- SnNaN (P6₃mc, No. 186): r²SCAN+rVV10 modulus of rigidity 38 GPa, Young's modulus 96 GPa
- ScBi₃Se₆ (P2₁/m, No. 11): AMSET without the carriers' screening of phonons (r²SCAN's bands fitted to HSE06's, with spin-orbit coupling) fraction of electron scattering due to polar phonons in the pure crystal at 300 K 87 %, n-type power factor anisotropy at 300 K (AMSET, best-axis peak over worst-axis value at the same doping) 20.0, n-type PF_max at 300 K (AMSET, best axis) 9.7 μW/(cm K²), electrical conductivity at an electron concentration of 10¹⁹ cm⁻³ and 300 K (AMSET) 41 S/cm, electron mobility at n = 10¹⁹ cm⁻³ and 300 K (AMSET) 25 cm²/Vs
- SbTe2Se6 (C2/m): G0W0 from r²SCAN G0W0 band narrowing at the Fermi level (r2SCAN starting point) -4 %, G0W0 occupied bandwidth (r2SCAN starting point) 6.23 eV, quasiparticle renormalization factor Z at EF from G₀W₀ on top of r²SCAN 0.668
- AuCuTe₂Se₂ (P2₁/m, No. 11): r²SCAN+rVV10 E_f -0.08 eV per atom
- Ni₃SeO₆ (R3, No. 146), (101̄7) face: r²SCAN+U (remark: may be polar) E_surf 1.26 J m-2
- Al₂Co₃Si₃O₁₂ garnet: r²SCAN+U largest atomic magnetic moment 2.68 Bohr magnetons, net magnetization 0.00 T, energy gain of the FM state over the most stable alternative spin configuration -1 meV per magnetic atom
- PtCd₆O₈ (Fm3̄m, No. 225): DFT (r2SCAN) net magnetic moment μ 0.00 Bohr magnetons per atom
- B6As (R-3m): DD-RSH-CAM with spin-orbit coupling theoretical energy band gap 3.53 eV; vs observed: band gap 3.37 eV (294 K, photoluminescence)